Simulation summary

When In3 Ru1 [P4₂/mnm] is calculated with r2SCAN+rVV10, the atomic volume is 22.2 Å³/atom.
We ran HSE06+D3 on half-Heusler DyNiSb and found that its atomic volume is 19.8 Å³/atom. As measured, it has a volume of 20.92 Å³/atom (diffraction).